{"formula": "MnP-type NiGe", "case": "-0.8% biaxial strain in the (010) plane", "measured": "NiGe (Pnma): a = 5.381, b = 3.428, c = 5.811 Å (on the paper's own axes)", "xc": "DFT-PBE", "lattice parameter along the a axis [angstrom]": 5.359, "length of lattice vector b [angstrom]": 3.511, "lattice constant c [angstrom]": 5.803, "crystallographic density D_x [g/cc]": 7.990, "mean NN distance [angstrom]": 2.351, "distance from nickel to the closest atom in its first coordination shell [angstrom]": 2.351}